Within optB86b-vdW, the (11-20) surface of InAl2N3 (P3m1) (9.8 Å film) is found to have an E_vac − E_CBM of 4.31 eV.

A sheet of SnMo2WTe8 (Pm) (thickness 1 layer) was studied in LDA (remark: doubtful: it includes the strain energy of another functional's geometry), where its ΔEf equals 0.00 eV/atom.

Within PBEsol, the (11-20) surface plane of Ga2PAs (P3m1) (3.9 Å slab) is found to have an E_vac − E_VBM of 5.66 eV.

Within PBE, the (10-10) surface plane of Ti3CN2 (P-3m1) (5.2 Å slab) is found to have a mean density of states in a window of roughly ±0.2 eV centred on EF of 0.505 states/eV per atom.

The (11-20) surface plane of Cd2AsCl (P3m1) (4.5 Å slab) was studied in PBE+D3(BJ) (remark: doubtful: it includes the strain energy of another functional's geometry), where its surface energy σ equals 0.29 J m-2.

Within HSE06, a neutral vacant Br site (Va_Br) in HfNBr (Pmmn) (supercell of 24 atoms) is found to have a calculated largest eigenvalue gap in the neighborhood of the Fermi level of 2.026 eV, a calculated E_gap (HOMO-LUMO) of 0.788 eV, a net magnetic moment of the simulation cell (spin only) of 1 Bohr magnetons and a max. atomic spin moment ms of 0.166 Bohr magnetons.

In experiments on MoSe2 (3-layer polytype, R3m), the optical gap is 1.4 eV (nanostructure, 2 layers, 4 K, photoluminescence). S substituting for Se (site 2 of 2) in 3R-MoSe2 (R3m) (1 in 24) was studied in HSE06@PBE, where its calculated largest eigenvalue gap in the neighborhood of the Fermi level equals 1.297 eV and its calculated E_gap (HOMO-LUMO) equals 1.297 eV.

Experimentally, AlAs (F-43m) has an electron affinity of 3.5 eV (approximate value). Within HSE06@PBE, the (110) surface plane of AlAs (22.3 Å slab) is found to have an E_vac − E_CBM of 4.09 eV.